Simulation summary

MACE-MPA-0 (machine-learned potential) run on ordered InP0.5Sb0.5 [R-3m] finished: volume = 24.9 Å³ per atom
SevenNet-l3i5+D3(BJ) (machine-learned potential) run on hexagonal CdCsBr3 finished: volume = 34.6 Å³ per atom [lab value: CdCsBr3 (P63mc): volume 34.87 Å³/atom (293 K, diffraction)]
PET-OMat-S (machine-learned potential) run on ZnCdSeTe [P3m1] finished: volume = 29.8 Å³ per atom
PBE+D3(BJ) run on Pb2Cs2BrCl5 [I4/mmm] finished: volume = 37.3 Å³ per atom